Calculated properties

PbSb2O6-type MnSb2O6 by WC → net magnetic moment 0.56 μB per atom [experiment: saturation moment per atom 0.5444 μB (powder, in a saturating field, 2.4 K, pulsed-field magnetisation up to 25 T)]
BaFe4O7 (P63/m), +2.25% uniaxial strain along [1-100] by HSE06 (remark: not the ground state) → volume 13.5 Å³ per atom [experiment: unstrained BaFe4O7 (P63/m): volume 13.27 Å³/atom (diffraction)]
InPbSb (Cm) by PET-MAD-S 1.6 (machine-learned potential) → bulk modulus 37 GPa
Sc2MoO6 (I-42m), in the unit cell of Lu2MoO6 by PBEsol → shear modulus (Hill average) 37.94 GPa, Young's modulus (Hill average) 99.75 GPa, elastic constant C11 123.2 GPa, elastic constant C12 89.61 GPa, elastic constant C13 50.34 GPa
Cs2InSb (P21/m), -0.5% uniaxial strain along [010] by AM05 → hole mass (harmonic mean over directions) 0.940 m_e, energy relative to the unstrained cell 0.095 meV/atom, uniaxial stress, positive in tension -0.131 GPa
Ag2CuAu3 (P3m1) by r2SCAN → density 14.47 g/cm³, lattice constant a 2.876 Å, lattice constant c 13.94 Å, mean distance from the Au site to its first shell of neighbours 2.885 Å
LiLuNiPb (F-43m) by LDA → mean electron effective mass 0.67 electron masses
Nb6W5Ni (Immm) by r2SCAN → density 12.88 g/cm³, mean distance to the nearest neighbour 2.768 Å, lattice constant a 4.537 Å, lattice constant b 6.408 Å, lattice constant c 13.61 Å, mean distance from the W site to its first shell of neighbours 2.877 Å
Ga2Si2O7 (C2/m) by r2SCAN → mean electron effective mass 0.40 electron masses
SrMg2Sb2O8 (R-3) by PBEsol → mean electron effective mass 0.33 electron masses
C8H6N2O2S4 (P-1), at 6 GPa by LDA → calculated band gap 0.57 eV
Ga2TeSe (Ima2), +1.5% biaxial strain in the (001) plane by HSE06 → calculated band gap 0.57 eV [experiment: GaTe0.5Se0.5 (alloy, monoclinic, C2/m): band gap 1.8 eV (nanostructure, photoluminescence)]
C27H20OSe2 (P-1) by HSE06+D3 → calculated band gap 2.50 eV
Pb5CdSeTe5 (P3m1), -2.4% biaxial strain in the (0001) plane, other dimensions held by HSE06 → calculated smallest direct gap 1.047 eV, hole mass (harmonic mean over directions) 0.164 m_e, mean in-plane stress, positive in tension -2.626 GPa
AgHg2AlSe4 (I-42m) by PET-OMat-S (machine-learned potential) → shear modulus (Hill average) 15.85 GPa, Young's modulus (Hill average) 42.62 GPa, elastic constant C11 59.43 GPa, elastic constant C12 39.96 GPa, elastic constant C13 39.36 GPa, elastic constant C33 55.26 GPa
ordered Mg0.5Cd0.5S (P3m1) by LDA → formation energy -1.13 eV per atom
RuCuF6 (P-31c) by SevenNet-0 (machine-learned potential) → formation energy -1.61 eV per atom
Mo2RuTe4 (P-1) by PET-OMat-S (machine-learned potential) → lowest optical phonon at the zone centre (negative if imaginary) 66.55 cm⁻¹
Mo3Hg (Pm-3n) by HSE06 → calculated band gap 0.00 eV
UCoGa5 (P4/mmm) by HSE06 → volume 16.6 Å³ per atom [experiment: volume 17.24 Å³/atom (diffraction)]
Ba5Ga5Sn (P-6m2) by r2SCAN → volume 31.3 Å³ per atom
Ti6RuCu (I4/mmm) by PBEsol+DMFT → largest lasting moment of a d shell in the paramagnet 0.163 μB, largest instantaneous moment of a d shell 1.673 μB, mass enhancement of the quasiparticles 1.188
NpSbTe (P4/nmm) by PBEsol → volume 26.5 Å³ per atom
Gd2Ni2In (P4/mbm) by r2SCAN → transverse speed of sound in a polycrystal 1.976 km/s, elastic Debye temperature 241.8 K
In2B3N4As (Imm2), biaxially strained by +4.5% in the (001) plane by LDA (remark: doubtful: the k-mesh, or the interpolation on it, may be too coarse) → density of states within about 0.2 eV of the Fermi level 0.243 states/eV per atom
TiCu3Al2 (P6_3/mmc) by HSE06 → calculated band gap 0.00 eV
Mn2C (Pnnm) by MS-PBEl → net magnetic moment 1.65 μB per atom
NbPt2SSe5 (P3m1), at 2 GPa by HSE06+D3(BJ) → density of states within about 0.2 eV of the Fermi level 0.212 states/eV per atom
C3H6Cl6Si3 (P-1), external pressure of 1 GPa by HSE06+D3(BJ) (remark: doubtful: the cell isn't fully relaxed) → calculated band gap 6.54 eV
Sn3Cu2AgS8 (R-3m), in the unit cell of Ti3Cu2AgS8 by PBEsol → density of states within about 0.4 eV of the Fermi level 0.287 states/eV per atom
YScTaNbO8 (P2), uniaxial strain ε = +3% along [100] by r2SCAN+rVV10 → calculated smallest direct gap 4.272 eV
FeNi5As (P4/mmm), external pressure of 7.5 GPa by HSE06 → calculated band gap 0.00 eV